{"formula": "monoclinic LaCO", "sg": "C2/m, monoclinic", "xc": "HSE", "calculated energy band gap [eV]": 4.34}
{"formula": "CdSb-type ZnAs", "xc": "TASK", "calculated energy band gap [eV]": 1.03, "lab value": "band gap 0.9 eV (diffuse reflectance)"}
{"formula": "AuSbS", "sg": "Pca21", "xc": "HSE", "calculated energy band gap [eV]": 0.93}
{"formula": "orthorhombic SrAlO(BO₃)", "sg": "Cccm, orthorhombic", "xc": "HSE", "calculated energy band gap [eV]": 6.29}
{"formula": "Sc2SiI2", "sg": "R-3m", "xc": "HSE", "calculated energy band gap [eV]": 0.34}
{"formula": "SrNb6O16", "sg": "Amm2", "xc": "G0W0 with spin-orbit coupling", "calculated energy band gap [eV]": 3.29}
{"formula": "Ba2HgO2Cl2", "sg": "C2/m", "xc": "HSEsol", "calculated energy band gap [eV]": 5.17}
{"formula": "K2PtO2", "sg": "Immm", "xc": "HSE", "calculated energy band gap [eV]": 2.83}
{"formula": "triclinic AgCd₃InS₅", "sg": "P1, triclinic", "xc": "HSE", "calculated energy band gap [eV]": 1.82}
{"formula": "GaAl3O6", "sg": "P-1", "xc": "r2SCAN+rVV10", "calculated energy band gap [eV]": 4.65, "lab value": "GaAl3O6 (alloy, R-3c): band gap 7.88 eV (film, XPS energy-loss onset)"}
{"formula": "Cd5Te4S", "sg": "I-4", "xc": "HSE", "calculated energy band gap [eV]": 1.58}
{"formula": "orthorhombic AgZnGaTe₃", "sg": "C222₁, orthorhombic", "xc": "HSE", "calculated energy band gap [eV]": 1.39}
{"formula": "AlTaO4", "sg": "Pbcn", "xc": "DD-RSH-CAM with spin-orbit coupling", "calculated energy band gap [eV]": 6.16}
{"formula": "orthorhombic MgCrO₄", "sg": "Cmcm, orthorhombic", "xc": "DD-RSH-CAM", "calculated energy band gap [eV]": 5.64}
{"formula": "rhombohedral Ca₂N", "sg": "R-3m, rhombohedral", "xc": "optB86b-vdW", "calculated energy band gap [eV]": 0.00}
{"formula": "triclinic Ba₂Zn₇F₁₈", "sg": "P-1, triclinic", "xc": "TASK", "calculated energy band gap [eV]": 6.67}
{"formula": "La4Mg3Co2", "sg": "P2/m", "xc": "r²SCAN", "calculated energy band gap [eV]": 0.00}
{"formula": "hexagonal Nb₂SnB", "sg": "P6₃/mmc, hexagonal", "xc": "r2SCAN+rVV10", "calculated energy band gap [eV]": 0.00}
{"formula": "HgZn2Se3", "sg": "Imm2", "xc": "HSE", "calculated energy band gap [eV]": 1.31}
{"formula": "monoclinic Cd₂AuGaSe₄", "sg": "Cm, monoclinic", "xc": "HSE", "calculated energy band gap [eV]": 0.38}
{"formula": "tetragonal HgSnAs₂", "sg": "I-42d, tetragonal", "xc": "HSE06+D3", "calculated energy band gap [eV]": 0.00}
{"formula": "hexagonal Y₃Rh₂Au₃", "sg": "P-62m, hexagonal", "xc": "r²SCAN", "calculated energy band gap [eV]": 0.00}
{"formula": "trigonal EuCd₂I₆", "sg": "P-31m, trigonal", "xc": "HSE", "calculated energy band gap [eV]": 2.33}
{"formula": "orthorhombic NaCuZrS₃", "sg": "Pnma, orthorhombic", "xc": "DD-RSH-CAM with spin-orbit coupling", "calculated energy band gap [eV]": 1.80, "lab value": "NaCuZrS3 (Cmcm): band gap 1.4 eV (powder, diffuse reflectance)"}
{"formula": "orthorhombic Rb₂Zn₃SiAs₄", "sg": "C222, orthorhombic", "xc": "HSE", "calculated energy band gap [eV]": 0.91}
{"formula": "tetragonal Ba₂OTe", "sg": "P4/nmm, tetragonal", "xc": "HSE", "calculated energy band gap [eV]": 2.61, "lab value": "optical gap 2.93 eV (for light polarised perpendicular to c, at an unstated temperature, by optical absorption, on a thin flake of a single crystal)"}
{"formula": "orthorhombic K₂PbO₃", "sg": "Cmc2₁, orthorhombic", "xc": "HSE", "calculated energy band gap [eV]": 2.74}
{"formula": "witherite (BaCO₃)", "sg": "Pnma, orthorhombic", "xc": "HSE", "calculated energy band gap [eV]": 6.28}
{"formula": "monoclinic Cu₃Ga₃Te₄Se₂", "sg": "C2, monoclinic", "xc": "HSE", "calculated energy band gap [eV]": 1.31}
{"formula": "ZnHfN2", "sg": "P3m1", "xc": "an optimally tuned hybrid with spin-orbit coupling", "calculated energy band gap [eV]": 3.33}
{"formula": "orthorhombic Cs₂AgNbSe₄", "sg": "Fddd, orthorhombic", "xc": "DD-r2SCANH with spin-orbit coupling", "calculated energy band gap [eV]": 3.49}
{"formula": "tetragonal CdP₂", "sg": "I4₁22, tetragonal", "xc": "HSE", "calculated energy band gap [eV]": 1.39, "lab value": "CdP2 (phase not stated): band gap 1.93 eV (approximate)"}